First-principles data

According to MACE-MPA-0 (machine-learned potential), orthorhombic VFeAs2 [#31] has a formation energy of -0.3 eV/atom. According to GGA-PBE, orthorhombic CuCoGe2 [#58] (cell parameters taken from IrCuGe2) has a density of states within about 0.2 eV of the Fermi level of 0.684 states/eV per atom. According to rigid-ion Morse (force field), high-temperature clinoenstatite (MgSiO3) [#15] (+0.5% [100] uniaxial strain) has a volume of 11 Å³/atom. In the lab, unstrained MgSiO3 (Pbca) shows a volume of 10.42 Å³/atom (diffraction). According to SevenNet-0 (machine-learned potential), trigonal ordered Na0.5Li0.5Ge2O3 [#164] has a lowest optical phonon at the zone centre (negative if imaginary) of -273.1 cm⁻¹. At the GFN1-xTB (tight binding) level, Si5GeN8 [Pm] (+3% biaxial strain in the (001) plane) shows a theoretical smallest direct gap of 3.732 eV. According to GGA-PBEsol, InAl2As3 [Cm] (on the lattice of InAl2P3) has a mean distance to the nearest neighbour of 2.396 Å and a mean distance from the As site to its 4 nearest neighbours of 2.428 Å. At the GGA-PBE level, rhombohedral BiGaFe3 [#166] ((0001)-plane biaxial strain: +0.8%) shows a density of states within about 0.2 eV of the Fermi level of 0.610 states/eV per atom, a spin polarisation near the Fermi level of -2.60 %, a largest spin moment on one atom of 2.241 μB, an energy relative to the unstrained cell of 1.005 meV/atom and a mean in-plane stress, positive in tension of 1.435 GPa. According to GGA-PBE, orthorhombic W4Ti3 [#69] (+1.6% [001] uniaxial strain) has a longest distance from Ti to its first shell of neighbours of 3.401 Å and a mean transverse strain of -0.491 %. At the rev-vdW-DF2 level, rhombohedral TaAuLiCl6 [#146] shows a lattice constant a of 6.422 Å, a lattice constant c of 17.42 Å, a density of 4.784 g/cm³, a mean distance to the nearest neighbour of 2.428 Å, a shortest distance from Cl to its first shell of neighbours of 2.379 Å and a longest distance from Cl to its first shell of neighbours of 2.635 Å. At the GGA-PBEsol level, tetragonal ordered In0.5Al0.5P [#115] (uniaxial strain ∥ [001]: -3%, transverse dimensions constant) shows a lowest optical phonon at the zone centre (negative if imaginary) of 90.85 cm⁻¹. At the PET-OMat-S (machine-learned potential) level, cubic HgFe3C [#221] shows a shear modulus (Hill average) of 65.33 GPa, a Young's modulus (Hill average) of 173.8 GPa, an elastic constant C11 of 283.1 GPa, an elastic constant C12 of 114.9 GPa and an elastic constant C44 of 55.12 GPa. According to DFT-LDA, rhombohedral SnZnAs2 [#160] has a volume of 25 Å³/atom. In the lab, SnZnAs2 (I-42d) shows a volume of 25.04 Å³/atom (diffraction). According to GGA-PBE, rhombohedral B5N4P [#160] ((0001)-plane biaxial strain: -1.5%) has a density of states within about 0.2 eV of the Fermi level of 0.085 states/eV per atom, an energy relative to the unstrained cell of 3.158 meV/atom and a mean in-plane stress, positive in tension of -4.169 GPa. According to HSE06@PBE, trigonal ordered Sn0.5Si0.5O2 [#164] has a theoretical smallest direct gap of 3.718 eV. At the GGA-PBE level, hexagonal AlSc2Sb3 [#187] shows a density of 5.266 g/cm³, a mean distance to the nearest neighbour of 2.925 Å, a lattice constant a of 4.184 Å, a lattice constant c of 10.03 Å and a mean distance from the Sb site to its 6 nearest neighbours of 2.938 Å. At the PET-OMat-S (machine-learned potential) level, orthorhombic VZrSi2 [#65] shows a volume of 16 Å³/atom. According to GGA-PBE, Ni2AsSb [P-6m2] (-1.5% uniaxial strain along [11-20]) has a density of states within about 0.2 eV of the Fermi level of 0.501 states/eV per atom, a mean Fermi velocity of 5.963 10⁵ m/s, an energy relative to the unstrained cell of 1.166 meV/atom and a uniaxial stress, positive in tension of -1.500 GPa. According to GGA-PBE, trigonal Nb2TaCN2 [#156] ((0001)-plane biaxial strain: +1%) has a theoretical band gap of 0.0 eV. At the HSE06@PBE level, monoclinic ordered MgGe0.5Si0.5O3 [#9] shows a theoretical smallest direct gap of 5.703 eV. According to DFT-LDA, monoclinic Zn2Pb3Mg3S8 [#12] (remark: doubtful: it includes the strain energy of another functional's geometry) has a formation energy of -0.9 eV/atom. According to rev-vdW-DF2, monoclinic MoW2Ge3Si3 [#8] ((001)-plane biaxial strain: +0.75%) has a theoretical band gap of 0.0 eV. At the GGA-PBEsol level, cubic InTi3 [#221] shows a volume of 17 Å³/atom. At the GGA-PBE level, orthorhombic Sn2Cu3Ag3 [#38] ((010)-plane biaxial strain: +2%) shows a longest distance from Cu to its first shell of neighbours of 3.223 Å and a strain normal to the (010) plane of -2.378 %. At the GGA-PBEsol level, tetragonal K3Cl2Br [#139] (+3% [110] uniaxial strain) shows a lowest optical phonon at the zone centre (negative if imaginary) of 39.41 cm⁻¹. At the PBE+D3(BJ) level, Mg2Cl3Br [P3m1] shows a static dielectric constant of 6. At the r2SCAN+rVV10 level, tetragonal ScP2S4I [#123] (remark: doubtful: it includes the strain energy of another functional's geometry) shows a formation energy of -0.6 eV/atom. According to WC, YTlTe2 [I4/mcm] (remark: doubtful: it includes the strain energy of another functional's geometry) has a formation energy of -0.9 eV/atom. According to GLLB-SC, monoclinic ordered Mg0.5Cd0.25Zn0.25S [#6] has a theoretical band gap of 3.8 eV. At the GGA-PBEsol level, tetragonal TiPbO3 (remark: doubtful) shows a lattice constant c of 4.193 Å. Measurements on it find a = 3.902, c = 4.147 Å (tetragonal). At the GGA-PBEsol level, trigonal In3PAs2 [#156] shows a bulk modulus of 59 GPa. According to DFT-LDA, monoclinic TiWSi4 [#12] has a mean distance from the Ti site to its 10 nearest neighbours of 2.620 Å. At the LAK level, TaRu3 [Pm-3m] shows a theoretical band gap of 0.0 eV.